DFT results

Compound; Symmetry; Case; Functional; Remark; Result; expt.
GeSb2S2Te2; R3m; -; LDA; doubtful: it includes the strain energy of another functional's geometry; formation energy -0.06 eV per atom; -
Ba2SrHfTi2O9; Cmmm; under biaxial strain of -1% in the (001) plane; GGA-PBE; -; "energy relative to the unstrained cell 3.079 meV/atom; mean in-plane stress, positive in tension -3.513 GPa"; -
Ta3C2Si; P63/mmc; -; GGA-PBE; -; density of states within about 0.4 eV of the Fermi level 0.452 states/eV per atom; -
TiV2WN4; Pmm2; under biaxial strain of +1.6% in the (001) plane; WC; -; computed band gap 0.00 eV; -
RuCuAl2; Cmme; -; GGA-PBEsol; -; computed band gap 0.00 eV; -
gallium monotelluride; -; 2D sheet, uniaxial strain εyy = +2%, y in-plane and ⊥ shortest lattice vector; GGA-PBEsol; -; electron affinity 3.56 eV; -
BiVSe4; P21/m; initial symmetry P21/m; PET-OMat-S (machine-learned potential); -; formation energy -0.36 eV per atom; -
ZrZn2Al; P4/mmm; keeping the ZrZn2Ga lattice; GGA-PBE; -; "elastic constant C13 57.87 GPa; elastic constant C33 165.1 GPa; elastic constant C44 73.66 GPa; Poisson's ratio (Hill average) 0.224; longitudinal speed of sound in a polycrystal 5.559 km/s; transverse speed of sound in a polycrystal 3.315 km/s"; -
cobalt monoaluminide; Pm-3m; keeping the IrAl lattice; GGA-PBEsol; -; "density of states within about 0.2 eV of the Fermi level 0.600 states/eV per atom; mean Fermi velocity 2.660 10⁵ m/s; largest spin moment on one atom 0.000 μB"; -
lead zirconate titanate 50/50; Pmm2; -; GGA-PBE; -; "lattice constant a 4.034 Å; lattice constant b 7.986 Å; lattice constant c 4.452 Å; density 7.519 g/cm³; mean distance to the nearest neighbour 2.044 Å; shortest distance from Pb to its first shell of neighbours 2.488 Å"; -
Mo2PtAg; Pmm2; -; LDA; -; volume 15.0 Å³ per atom; -
CaSO4; F-43m; +2% uniaxial strain along [111]; r²SCAN; -; "energy relative to the unstrained cell 0.805 meV/atom; uniaxial stress, positive in tension 0.527 GPa"; -
Nb3VSe6; P6322; -; GGA-PBEsol; -; volume 19.4 Å³ per atom; -
TiTaC2; R-3m; +1.6% uniaxial deformation along [1-100]; SevenNet-0 (machine-learned potential); -; volume 10.8 Å³ per atom; -
hexagonal gadolinium trichloride; -; +1% uniaxial deformation along [0001]; GGA-PBEsol; -; "largest spin moment on one atom 6.792 μB; energy relative to the unstrained cell 0.276 meV/atom; uniaxial stress, positive in tension 0.383 GPa"; -
cubic SrSnO3; Pm-3m; -; GW (G₀W₀@PBE); -; computed band gap 3.04 eV; SrSnO3 (perovskite, Pnma): optical gap = 4.06 eV
Rb2YAuCl6; Fm-3m; -; GGA-PBE; -; volume 31.1 Å³ per atom; -
LaCu2; P6/mmm; -; revPBE+D3(BJ); -; lowest optical phonon at the zone centre (negative if imaginary) 138.0 cm⁻¹; -
TaW5CN5; P3m1; -; PET-OMAD-S (machine-learned potential); -; volume 10.4 Å³ per atom; -
SrCa4Co5; P21/m; -; GGA-PBE; -; volume 23.2 Å³ per atom; -
2H-tungsten(IV) selenide; -; -; GFN1-xTB (tight binding); -; bulk modulus 55 GPa; bulk modulus = 72 GPa
manganese(IV) oxide; Pnnm; +3% strain along [001], no Poisson relaxation; GGA-PBEsol; -; "density of states within about 0.2 eV of the Fermi level 0.211 states/eV per atom; largest spin moment on one atom 2.502 μB; energy relative to the unstrained cell 10.52 meV/atom; uniaxial stress, positive in tension 12.93 GPa"; unstrained MnO2 (rutile, P42/mnm): ordered moment = 2.34 μB (for Mn, neutron scattering)
Fe2CoPd; P4/mmm; +0.8% uniaxial deformation along [100]; GGA-PBE; -; volume 12.7 Å³ per atom; -
WMoS4; P-3m1; under biaxial strain of -1% in the (0001) plane; GFN1-xTB (tight binding); -; volume 17.0 Å³ per atom; -